DFT results

## CaSnN2 (I-42d, tetragonal), phosphorus atom occupying a nitrogen lattice site, 1 in 16
LDA results
calculated widest gap near the Fermi level: 1.083 eV
calculated gap between filled and empty levels: 1.083 eV
measured: undoped CaSnN2 (R-3m): band gap = 2.3 eV (UV-vis diffuse reflectance)

## Co2Ni2Cu3 (R-3m), (0001) surface, 14.3 Å film
r²SCAN results
surface energy: 1.92 J/m²

## Ta3WMo (100) surface (C2/m, monoclinic), 13.1 Å film
BEEF-vdW results
density of states within about 0.2 eV of the Fermi level: 0.967 states/eV per atom

## Heusler FeCo2Ga (110) surface, 8.0 Å film
rev-vdW-DF2 results
work function: 4.98 eV

## CaYIr2Ga (Imm2, orthorhombic)
HSE06 results
density of states within about 0.2 eV of the Fermi level: 0.437 states/eV per atom

## Ba2SrBr6 (P31m), neutral Ba interstitial, 27-atom cell, from the pure elements
vdW-DF-cx results
remark: doubtful
formation energy: 2.40 eV

## MgY3Ni8 (Cm, monoclinic), neutral vacant nickel site (site 2 of 4), 36-atom cell
PBEsol results
remark: doubtful: it relaxed to a cell whose proportions differ from the given one's by over 8%
density of states within about 0.4 eV of the Fermi level: 0.787 states/eV per atom

## Ag2GeS3 (010) surface (Cc, monoclinic), 18.1 Å film
r2SCAN+D3(BJ)-ATM results
ionization potential: 6.00 eV